DFT results

With HSE06@PBE, we obtain for RbAu (rubidium auride) (Pm-3m, No. 221) a computed E_gap of 0.49 eV.
With HSE06@PBE, we obtain for a sheet of PtPdSe2S2 (Pc) (2 layers) a computed E_gap of 1.35 eV.
With r²SCAN+D3(BJ)-ATM, we obtain for BSbO₄ (110) (I4₁/amd, No. 141) (slab thickness = 8.9 Å) a computed E_gap of 2.20 eV.
Calculations on the (101) surface of Bi2O2Se (I4/mmm) (11.1 Å film) with PBEsol yield a computed E_gap of 1.30 eV.
With mBJ, we obtain for Al₂B₃P₅ (Cm, No. 8) a computed E_gap of 1.29 eV.
With HSE06@PBE, we obtain for Sn₂GeCSi₄O₁₆ (C2, No. 5) a computed E_gap of 4.98 eV.
With PW91, we obtain for BaTeS₂ (P-42₁m, No. 113) a computed E_gap of 1.20 eV.
With HSE06@PBE, we obtain for the (110) surface of Cs2SiF6 (Fm-3m) (6.3 Å film) a computed E_gap of 8.52 eV.
Calculations on a sheet of MoPBr with PBEsol yield a computed E_gap of 0.22 eV.
With PBEsol+U, we obtain for ordered Ba₀.₅Sr₀.₅TiO₃ (R3m, No. 160) a computed E_gap of 2.36 eV. Measurements on Ba0.5Sr0.5TiO3 (alloy, Pm-3m) find an optical gap of 3.05 eV (film, spin-coated at 5500 rpm on Si, annealed at 850 C, Tauc plot from reflectance).
With HSE06@PBE, we obtain for wurtzite aluminium phosphide (11-20) (slab thickness = 11.6 Å) a computed E_gap of 2.56 eV. As measured, bulk AlP (phase not stated) has a band gap of 2.45 eV (approximate).
With HSE06, we obtain for a (10-10) slab of TaN (tantalum mononitride) (~8 Å thick, outermost Ta replaced by W) a computed E_gap of 0.00 eV.
Calculations on B3 magnesium selenide with HSE06@PBE yield a computed E_gap of 3.56 eV. Experiment gives it a band gap of 4.05 eV (zinc blende, 300 K).
Calculations on a sheet of BN (P-6m2) (4 layers) with HSE06@PBE yield a computed E_gap of 5.68 eV. As measured, BN (P-6m2) has an optical gap of 5.83 eV (film, 1 layer, UV-vis absorption).
Calculations on Nb₃WSi₈ (Immm, No. 71) with r²SCAN+SOC yield a computed E_gap of 0.00 eV.
Calculations on ScF₃ (scandium trifluoride) (R-3c, No. 167) with PBE (remark: doubtful) yield a computed E_gap of 6.16 eV.
With HSE06@PBE, we obtain for a sheet of 2H-WTe2 (P63/mmc) (2 layers) a computed E_gap of 1.43 eV. When WTe2 (1T' monolayer, Pmn21) is measured, the band gap is 0.06 eV (monolayer, film, ARPES).
Calculations on CdI2-type hafnium diselenide with HSE06 yield a computed E_gap of 0.90 eV. Measurements on it find a band gap of 1.13 eV.
With HSE06@PBE, we obtain for ordered Ga₀.₆Al₀.₄P₀.₈As₀.₂ (010) (Cm, No. 8) (slab thickness = 7.8 Å) a computed E_gap of 1.95 eV.
Calculations on hcp lutetium with r²SCAN+SOC yield a computed E_gap of 0.00 eV. Measurements on Lu (P63/mmc) find a band gap of 0 eV (a metal, no gap).
Calculations on ZrSiC₂ (10-10) (P6₃mc, No. 186) (slab thickness = 11.5 Å) with PBEsol (remark: doubtful: the gap is so narrow that the bands may be crossed or inverted) yield a computed E_gap of 0.10 eV.
With optB86b-vdW, we obtain for ThCoSi₃ (100) (I4mm, No. 107) (slab thickness = 12.4 Å) a computed E_gap of 0.00 eV.
With revTPSS, we obtain for CsKSe (110) (F-43m, No. 216) (slab thickness = 8.5 Å) a computed E_gap of 1.89 eV.
With HSE06@PBE, we obtain for α-lithia a computed E_gap of 6.61 eV. Experiment gives it a band gap of 8.0 eV.
With HSE06@PBE, we obtain for the (110) surface of rock-salt NaCl (Fm-3m) (8.1 Å film) a computed E_gap of 5.60 eV. As measured, bulk NaCl (Fm-3m) has a band gap of 8.8 eV (single crystal, approximate, from Wannier-Mott exciton series limit).
With PBE, we obtain for α-calcium (110) (slab thickness = 5.8 Å) a computed E_gap of 0.00 eV. Experiment gives bulk Ca (fcc, Fm-3m) a band gap of 0 eV (a metal, no gap).
Calculations on ZrO₂ (zirconium dioxide) (P4₂/nmc, No. 137) with HSE06@PBE yield a computed E_gap of 6.06 eV. When it is measured, the band gap is 5.8 eV (tetragonal).
With PBE, we obtain for hcp zinc (0001) (P6₃/mmc, No. 194) (slab thickness = 12.3 Å) a computed E_gap of 0.00 eV. Experimentally, bulk Zn (P63/mmc) has a band gap of 0 eV (a metal, no gap).
Calculations on a (110) slab of CoTi (thickness: approx. 12 Å) with PBE yield a computed E_gap of 0.00 eV.
With PBEsol, we obtain for MgGaN (100) (P4/nmm, No. 129) (slab thickness = 7.9 Å) a computed E_gap of 0.00 eV.
With PBE+D3, we obtain for chalcopyrite copper indium diselenide (110) (slab thickness = 6.2 Å) a computed E_gap of 0.87 eV. Experimentally, bulk CuInSe2 (chalcopyrite, I-42d) has a band gap of 1.04 eV (single crystal, 300 K, spectroscopic ellipsometry).
With HSE06@PBE, we obtain for CdAl₂Se₄ (cadmium aluminum selenide) (C2, No. 5) a computed E_gap of 2.98 eV. In experiments on CdAl2Se4 (I-4), the band gap is 2.95 eV (single crystal, 295 K, transmittance and reflectance).